Computed values

Calculations on SrLa2Au (space group P4mm) with PBEsol+D3(BJ) yield a density of states within about 0.2 eV of the Fermi level of 1.098 states/eV per atom.

With r²SCAN, we obtain for Mg2 Pb1 Sc1 (space group P4/mmm, no. 123) (on the lattice of Mg2ScSn) a density of states within about 0.2 eV of the Fermi level of 0.362 states/eV per atom and a mean Fermi velocity of 6.504 10⁵ m/s.

With DFT-LDA, we obtain for TaCo2Cu (space group P4/mmm) a density of states within about 0.2 eV of the Fermi level of 0.161 states/eV per atom and a mean Fermi velocity of 4.338 10⁵ m/s.

Calculations on Hf2 W1 Zr1 (space group P4/mmm, no. 123) (on the lattice of ZrTi2W) with GGA-PBEsol yield a density of states within about 0.2 eV of the Fermi level of 1.304 states/eV per atom, a mean Fermi velocity of 4.362 10⁵ m/s, a Drude plasma energy (mean over directions) of 7.082 eV, a Drude plasma energy (in the basal plane) of 7.631 eV, a Drude plasma energy (along c) of 5.832 eV and a resistivity times mean free path, ρλ (mean over directions) of 5.051 10⁻¹⁶ Ω m².

With rVV10, we obtain for Fe1 Si2 (space group P4/mmm, no. 123) (+2% uniaxial strain along [001], other dimensions held) a density of states within about 0.2 eV of the Fermi level of 0.449 states/eV per atom, a mean Fermi velocity of 2.408 10⁵ m/s, an energy relative to the unstrained cell of 6.408 meV/atom and a uniaxial stress, positive in tension of 7.958 GPa.

Calculations on Hf1 Mn1 Ti4 (space group C2/m, no. 12) (-1.2% biaxial strain in the (001) plane) with HSE yield a density of states within about 0.2 eV of the Fermi level of 0.446 states/eV per atom, an energy relative to the unstrained cell of 4.575 meV/atom and a mean in-plane stress, positive in tension of -3.730 GPa.

With rMS-RPBEl, we obtain for Se3 Ta1 Te1 W1 (space group P3m1, no. 156) (+3% shear strain between [0001] and [1-100]) a density of states within about 0.2 eV of the Fermi level of 0.548 states/eV per atom.

With HSE, we obtain for Ta4Cu3 (space group P6/mmm) a density of states within about 0.2 eV of the Fermi level of 0.521 states/eV per atom.

Calculations on TaTi3C2N2 (space group P3m1) (on the lattice of TaMo3C2N2) with GGA-PBEsol yield a density of states within about 0.2 eV of the Fermi level of 0.570 states/eV per atom.

Calculations on Se1 Ti2 (space group P63/mmc, no. 194) with WC yield a density of states within about 0.2 eV of the Fermi level of 0.671 states/eV per atom.

Calculations on Ga1 Zn3 Zr2 (space group Pmm2, no. 25) with SG4 yield a density of states within about 0.2 eV of the Fermi level of 0.514 states/eV per atom.

With r2SCAN+rVV10, we obtain for ZrPt2Se6 (space group P-3m1) (at 8 GPa) a density of states within about 0.2 eV of the Fermi level of 0.143 states/eV per atom.

Calculations on Ga1 Ni1 Ti2 (space group P4/mmm, no. 123) with DFT-LDA yield a density of states within about 0.2 eV of the Fermi level of 0.918 states/eV per atom and a mean Fermi velocity of 2.645 10⁵ m/s.

Calculations on N5 Nb4 (space group I4/m, no. 87) (-1.6% biaxial strain in the (001) plane) with TASK yield a density of states within about 0.2 eV of the Fermi level of 0.170 states/eV per atom.

Calculations on BaGeN2 (space group P4/nmm) with DFT-LDA yield a density of states within about 0.2 eV of the Fermi level of 0.302 states/eV per atom.

Calculations on W (space group Im-3m) (+1% uniaxial strain along [111], other dimensions held) with GGA-PBEsol yield a density of states within about 0.2 eV of the Fermi level of 0.463 states/eV per atom, a mean Fermi velocity of 8.140 10⁵ m/s, a Drude plasma energy (mean over directions) of 7.697 eV, a Drude plasma energy (in the basal plane) of 7.715 eV, a Drude plasma energy (along c) of 7.662 eV and a resistivity times mean free path, ρλ (mean over directions) of 8.030 10⁻¹⁶ Ω m². Measurements on W (Im-3m) find a product of resistivity and mean free path of 10.1 10⁻¹⁶ Ω m² (film, by Fuchs' model, Fuchs-Sondheimer fit of resistivity against thickness). Measurements on unstrained W (Im-3m) find a plasma energy of 6.2 eV (295 K, Drude fit) and a plasma energy of 7 eV (infrared surface-wave interferometry).

Calculations on C1 Nb2 Si1 (space group Imm2, no. 44) (on the lattice of W2CSi) with r²SCAN (remark: doubtful: the cells may differ in a second way, such as a distortion that only some of them made, so their differences needn't come from the stated change) yield a density of states within about 0.2 eV of the Fermi level of 0.417 states/eV per atom, a mean Fermi velocity of 3.722 10⁵ m/s, a Drude plasma energy (mean over directions) of 3.738 eV and a resistivity times mean free path, ρλ (mean over directions) of 15.37 10⁻¹⁶ Ω m².

Calculations on ZnScZr2 (space group P4mm) with DFT-LDA yield a density of states within about 0.2 eV of the Fermi level of 1.028 states/eV per atom and a mean Fermi velocity of 2.074 10⁵ m/s.

With AM05, we obtain for CaNiZn (space group Imma) (on the lattice of CaNiAu) a density of states within about 0.2 eV of the Fermi level of 0.679 states/eV per atom.

With DFT-LDA, we obtain for Ge2 Ni3 Ru3 Si1 (space group P-62m, no. 189) a density of states within about 0.2 eV of the Fermi level of 0.918 states/eV per atom.

Calculations on PtAl4Si (space group R-3m) with r²SCAN yield a density of states within about 0.2 eV of the Fermi level of 0.283 states/eV per atom, a Drude plasma energy (mean over directions) of 5.935 eV, a Drude plasma energy (in the basal plane) of 6.693 eV, a Drude plasma energy (along c) of 4.007 eV, a resistivity times mean free path, ρλ (mean over directions) of 13.26 10⁻¹⁶ Ω m² and a resistivity times mean free path, ρλ (in the basal plane) of 10.69 10⁻¹⁶ Ω m².

Calculations on Ba2 H1 N2 (space group C2/c, no. 15) (+1% biaxial strain in the (001) plane) with r2SCAN+SOC yield a density of states within about 0.2 eV of the Fermi level of 0.390 states/eV per atom, an energy relative to the unstrained cell of 0.507 meV/atom and a mean in-plane stress, positive in tension of 0.387 GPa.

With r²SCAN, we obtain for Ti2AlN (space group P63/mmc) (+1.12% shear strain between [0001] and [11-20]) a density of states within about 0.2 eV of the Fermi level of 0.445 states/eV per atom, an energy relative to the unstrained cell of 0.712 meV/atom and a shear stress of 1.565 GPa.

With HSE03, we obtain for Al1 Cu1 (space group P4/mmm, no. 123) (remark: doubtful: this method may have relaxed the cell to another structure than the given one) a density of states within about 0.2 eV of the Fermi level of 0.217 states/eV per atom and a mean Fermi velocity of 11.83 10⁵ m/s.